1. InRu₄Mg₅ (P4/mmm): DFT (PBEsol) bulk modulus 90 GPa
2. Hf2Ni4ZnGa (P-31m): r2SCAN meta-GGA density 10.76 g/cm³, mean distance to the nearest neighbour 2.487 Å, lattice constant a 6.997 Å, lattice constant c 7.935 Å
3. PdO₂F (C222₁): DFT (PBEsol) (remark: without LO-TO splitting) top optical phonon 1061 cm-1
4. GaAlO₃ (C2/c), -1.6% biaxial strain parallel to (001): DD-r²SCANH computed smallest direct gap 6.683 eV; vs experimental value: GaAlO3 (alloy, R-3c): band gap = 6.45 eV (film, XPS energy-loss onset)
5. In2Al3P5 (R3m), -1.5% biaxial strain in the (10-10) plane: r2SCAN meta-GGA computed band gap 1.24 eV
6. beta-tungsten disilicide, ε_[1-100] = -1.6%, uniaxial: PET-MAD-S 1.6 (machine-learned potential) volume 13.1 Å³/atom; vs experimental value: unstrained WSi2 (I4/mmm): volume = 13.48 Å³/atom (diffraction)
7. In₆P₃BiSb₂ (P3m1): DFT-LDA energy of formation -0.06 eV/atom
8. ordered Ga₀.₂₅Al₀.₇₅As (R3m), -1% biaxial strain parallel to (0001): DFT (PBEsol) lattice constant a 3.975 Å, lattice constant c 39.53 Å, density 4.148 g/cm³, mean distance to the nearest neighbour 2.443 Å, shortest distance from Ga to its first shell of neighbours 2.442 Å, longest distance from Ga to its first shell of neighbours 2.450 Å